Computed values

Q: What does PBEsol give for a (0001)-cut slab of Ru (approximately 8 Å thick, with Ir on the outermost Ru sites)?
A: The average nearest-neighbor distance ⟨d_NN⟩ is 2.613 Å, the distance between the outermost atomic planes is 6.332 Å and the nearest-neighbor distance between a substituted site and the rest of the film is 2.636 Å.

Q: What does PBEsol give for Ag2LiCl2Br in #156?
A: The calculated largest energy gap near the Fermi level is 1.605 eV and the calculated HOMO-LUMO gap is 1.605 eV.

Q: What does LDA give for Co2C in #58?
A: The ΔH_f is 0.0 eV per atom.
As measured, it has a formation enthalpy of 16.7 kJ/mol (298 K).

Task: estimate the PBEsol result for MgIn2Sb in #8.
Answer: D(E) averaged from about 0.4 eV below to about 0.4 eV above E_F 0.351 states/eV per atom

Q: What does PBE give for a neutral As vacancy (VAs) in zinc-blende InAs (32-atom supercell) (remark: doubtful)?
A: The total magnetic moment per cell is 0.349 μ_B and the largest atomic spin magnetic moment is 0.018 μ_B.

Task: estimate the PBEsol result for ordered Sc0.125Ga0.125Al0.75N in #1.
Answer: electron effective mass m* 0.30 m_e

Task: estimate the PBE result for a neutral Ag vacancy (VAg) in B1 AgCl (32-atom supercell) (remark: doubtful).
Answer: total magnetic moment per cell 0.216 μ_B and largest atomic spin magnetic moment 0.025 μ_B

Task: estimate the PBE result for a (110) slab of Heusler MnCo2Si in #225 (d_slab = 7.9 Å).
Answer: E_vac − E_F 4.6 eV

Q: What does PBEsol give for a substitutional B impurity at the Ge site (BGe) in chalcopyrite CdGeAs2 (1-in-8 replacement)?
A: The ΔE_sub is 1.1 eV.

Q: What does r2SCAN give for an isolated sheet of ZrTe2 in #164 (4-layer-thick film)?
A: The E_vac − E_F is 5.0 eV.

Task: estimate the PBE result for the (100) surface of β-Ga2O3 in C2/m (11.9 Å film).
Answer: ionisation energy 7.0 eV

Q: What does r2SCAN give for a (11-20) slab of ScInO3 in #161 (d_slab = 10.8 Å)?
A: The ionisation energy is 6.8 eV.

Task: estimate the SevenNet-l3i5 (machine-learned potential) result for cubic BaSnO3.
Answer: maximum zone-centre phonon frequency ω_max of the modelled cell 687.8 cm-1

Q: What does PBE+D3(BJ) give for an isolated sheet of CdI2 in #160 (3-layer-thick film)?
A: The average nearest-neighbor distance ⟨d_NN⟩ is 3.003 Å, the distance between the outermost atomic planes is 17.21 Å and the mean spacing of neighbouring layers is 6.866 Å.

Task: estimate the r2SCAN result for FeNiB2 in #31.
Answer: ΔH_f -0.2 eV per atom

Task: estimate the PBE result for Fe substituting for Mg in MgSbF5 in P21/c (1 in 4).
Answer: cell parameter a 5.684 Å, b-axis length 10.17 Å, length of lattice vector c 8.220 Å, doped-site bond distance d_avg, averaged over the 6 nearest neighbours 2.102 Å and ΔV_atom/V_atom 1.485 %

Q: What does PBEsol give for neutral antisite Ni on the Cu sublattice (NiCu) in NiCuAl5 in #160 (28-atom supercell)?
A: The D(E) averaged from about 0.4 eV below to about 0.4 eV above E_F is 0.402 states/eV per atom.

Task: estimate the HSE06@PBE result for a (100) slab of ordered Hf0.5Zr0.5S2 in #119 (d_slab = 7.6 Å).
Answer: electron affinity (EA) 4.4 eV

Q: What does r2SCAN+rVV10 give for the (110) surface of alpha-Sn in Fd-3m (11.7 Å film, hydrogen-capped)?
A: The ionisation energy is 4.7 eV.

Task: estimate the PBEsol result for a (100) slab of ordered Mg0.2Zn0.8O in #82 (d_slab = 3.6 Å).
Answer: electron affinity (EA) 4.9 eV
Experimentally, Mg0.2Zn0.8O (P63mc) has an electron affinity of 3.7 eV (film, UPS and UV-vis Tauc gap).

Task: estimate the PBEsol result for PdZnAl4 in #166.
Answer: cell parameter a 4.159 Å and length of lattice vector c 20.56 Å

Q: What does LDA give for a (100)-cut slab of TaW (~11 Å thick)?
A: The D(E) averaged from about 0.2 eV below to about 0.2 eV above E_F is 1.074 states/eV per atom.

Task: estimate the PBE result for Sc substituting for Hf in rock-salt HfN in Fm-3m (1 in 27).
Answer: ΔE_sub -0.9 eV

Task: estimate the r2SCAN result for the neutral N self-interstitial (N_i) in Hf2ZrCN2 in #156 (24-atom supercell).
Answer: D(E) averaged from about 0.4 eV below to about 0.4 eV above E_F 0.217 states/eV per atom

Task: estimate the PW91 result for a substitutional Bi impurity at the Ta site (BiTa) (3-fold site) in TaTiN2 in #174 (with 16.7% bismuth).
Answer: D(E) averaged from about 0.4 eV below to about 0.4 eV above E_F 0.404 states/eV per atom

Task: estimate the LDA result for a neutral Si vacancy (VSi) in orthorhombic SiSe2 in #72 (36-atom supercell at +1.5% (100) epitaxial strain).
Answer: calculated largest energy gap near the Fermi level 0.985 eV and calculated HOMO-LUMO gap 0.985 eV
In the lab, undoped SiSe2 (phase not stated) shows a band gap of 2.4 eV.

Task: estimate the rev-vdW-DF2 result for a sheet of orthorhombic TlF in Pbcm (2 layers).
Answer: electron affinity (EA) 2.6 eV

Task: estimate the PBE+D3 result for an isolated sheet of ordered InSe0.5S0.5 in #160 (2-layer-thick film) (remark: doubtful).
Answer: ionisation energy 6.0 eV

Task: estimate the r2SCAN result for a substitutional Sc impurity at the Hf site (ScHf) in Hf2Ag in #139 (with 10% scandium).
Answer: D(E) averaged from about 0.4 eV below to about 0.4 eV above E_F 0.454 states/eV per atom

Task: estimate the HSE06 result for a (010) slab of SnHfS3 in #62 (d_slab = 3.7 Å).
Answer: calculated E_g 2.9 eV

Task: estimate the PBE result for high quartz (SiO2) (remark: doubtful: it includes the strain energy of another functional's geometry).
Answer: ΔH_f -2.8 eV per atom
In experiments on SiO2 (phase not stated), the formation enthalpy is -910.9 kJ/mol (298.15 K, solid).

Task: estimate the PET-OMAD-S (machine-learned potential) result for a substitutional Hf impurity at the Ti site (HfTi) in ZrTi2N3 in #12 (1-in-10 replacement).
Answer: ΔE_sub 0.0 eV